First-principles data

With DFT (LDA), we obtain for In5Bi2Te (Fmm2) a density of states within about 0.4 eV of the Fermi energy of 0.446 states/eV per atom. With DFT (PBEsol), we obtain for a (100) slab of Al₇Ca₃Mg₂ (about 14 Å thick (on the ordered crystal's own axes), with Cd for the outermost Al) (remark: doubtful: a label or description may not fit the structure that was computed) a work function φ of 3.47 eV. With r²SCAN+SOC, we obtain for Nb_Zr⁰ (site 1 of 2) in rhombohedral N₅NbZr₄ (#166) (30-atom cell) a density of states within about 0.4 eV of the Fermi energy of 0.301 states/eV per atom. With N12, we obtain for hexagonal BiInN₂Ti₄ (#187) (remark: doubtful: it includes the strain energy of another functional's geometry) a formation energy per atom of -0.96 eV atom⁻¹. Calculations on Pb substituting for Tl (6-fold site) in Tl2MoO4 (C2) (1 in 8) with BEEF-vdW yield a calculated width of the largest electronic gap close to E_F of 2.666 eV and a calculated electronic gap between occupied and empty levels of 0.194 eV. With EV93, we obtain for I_Se in a sheet of Se₂V (1 in 24) (remark: doubtful) a work function φ of 4.59 eV. Calculations on a tetragonal In₅Mg₄Zn(110) slab (#123) (8.9 Å film) with DFT (r2SCAN) yield a density of states within about 0.2 eV of the Fermi energy of 0.392 states/eV per atom. Calculations on monoclinic Ag₆Pd₂Pt (#12) with PET-OMat-S (machine-learned potential) yield a bulk modulus B of 117 GPa. Calculations on tetragonal SnTe₃ (#129) with DFT (r2SCAN) yield a formation energy per atom of -0.08 eV atom⁻¹. With DFT (LDA), we obtain for the (010) surface of AgAlS2 (Pna21) (3.9 Å film) a calculated direct band gap of 2.769 eV. When bulk AgAlS2 (I-42d) is measured, the band gap is 3.13 eV (single crystal, room-temperature gap). Calculations on Si_O in tetragonal O₂Ru (#136) (1 in 16) with hybrid DFT (HSE06) yield a density of states within about 0.4 eV of the Fermi energy of 0.365 states/eV per atom. Calculations on Ni_Ir in hexagonal CoIrRu₂ (#187) (25% Ni) with DFT (r2SCAN) (remark: doubtful) yield a net μ_spin per cell of 6.674 Bohr magnetons.